As measured, ZrSnS3 (Pnma) has a band gap of 1.21 eV (powder, optical measurement). We ran GW (G0W0@r2SCAN) on ZrSnS3 (Pnma, no. 62) (start: r²SCAN) and found that its theoretical VBM–CBM gap is 1.8 eV.
We ran r2SCAN on AgNiF3 (I4/mcm, no. 140) and found that its theoretical VBM–CBM gap is 2.0 eV.
We ran PBE on Heusler LuNi2Sn (Fm-3m) and found that its theoretical VBM–CBM gap is 0.0 eV.
We ran HSE06+D3 on CuBr2 (C2/m) and found that its theoretical VBM–CBM gap is 2.0 eV.
When FeO(OH) (Imm2) is calculated with HSE06, the theoretical VBM–CBM gap is 3.8 eV.
When CaBi2S4 (R-3m) is calculated with HSE06+D3, the theoretical VBM–CBM gap is 1.8 eV.
We ran HSE06 on K2LaS4Cl (I-42d) and found that its theoretical VBM–CBM gap is 3.6 eV.
When CsCa2Br5 (I4/mcm, no. 140) is calculated with HSE06, the theoretical VBM–CBM gap is 5.4 eV.
When NiGa2 (Fm-3m, no. 225) is calculated with r2SCAN, the theoretical VBM–CBM gap is 0.0 eV.
We ran HSE06 on beta-Y2NCl3 (C2/m) and found that its theoretical VBM–CBM gap is 3.1 eV.
We ran r2SCAN0 on Na2CaBe2F8 (C2/c, no. 15) and found that its theoretical VBM–CBM gap is 11.0 eV.
In experiments on MnTe (P63/mmc), the band gap is 1.3 eV (roughly, an indirect gap, at liquid-helium temperature, on a bulk sample). We ran r2SCAN on manganese monotelluride (Cm, no. 8) and found that its theoretical VBM–CBM gap is 0.9 eV.
We ran r2SCANh on Ca2TiSnO6 (R3, no. 146) and found that its theoretical VBM–CBM gap is 4.7 eV.
When Sr2BC2N2(CN) (P-1) is calculated with r2SCAN, the theoretical VBM–CBM gap is 1.6 eV.
When CoPt2Cu (I4/mmm, no. 139) is calculated with r2SCAN, the theoretical VBM–CBM gap is 0.0 eV.
We ran r2SCAN+U on barium cobalt vanadate (R-3, no. 148) and found that its theoretical VBM–CBM gap is 2.6 eV.
We ran r2SCAN+U on O3-nickel(IV) oxide and found that its theoretical VBM–CBM gap is 1.7 eV.
When RbLiB2O4 (P21) is calculated with r2SCAN, the theoretical VBM–CBM gap is 4.6 eV.
We ran G0W0 with spin-orbit coupling on caesium lead fluoride (R3c, no. 161) and found that its theoretical VBM–CBM gap is 5.2 eV.
We ran r2SCAN on Mn2Ni4InSn (R-3m) and found that its theoretical VBM–CBM gap is 0.0 eV.
We ran HSE06 on K2HfI6 (I4/m, no. 87) and found that its theoretical VBM–CBM gap is 3.0 eV.
We ran HSE06 on TaTcTe4 (Pc) and found that its theoretical VBM–CBM gap is 1.0 eV.
We ran r2SCAN on LaGaGe (P-6m2, no. 187) (NM calculation) and found that its theoretical VBM–CBM gap is 0.0 eV.
We ran HSE06+D3 on BaICl (P63/mmc) and found that its theoretical VBM–CBM gap is 4.0 eV.